{"formula": "CaAuAg₃", "sg": "I4mm", "xc": "LAK", "remark": "doubtful: it includes the strain energy of another functional's geometry", "ΔE_f [eV per atom]": -0.22}
{"formula": "ordered Zr₀.₅Ti₀.₅O₂", "sg": "C2/m", "expt.": "ZrTiO4 (orthorhombic alpha-PbO2 type, disordered, Pbcn): formation enthalpy -2015 kJ/mol (powder, 298 K, oxide-melt solution calorimetry with tabulated oxide enthalpies)", "xc": "DFT (r2SCAN)", "ΔE_f [eV per atom]": -3.52}
{"formula": "CrMn₂AlB₄", "sg": "Pmmm", "xc": "hybrid DFT (HSE06)", "ΔE_f [eV per atom]": 0.10}
{"formula": "Ta₃PdNi₂", "sg": "P4/mmm", "xc": "DFT (r2SCAN)", "ΔE_f [eV per atom]": -0.18}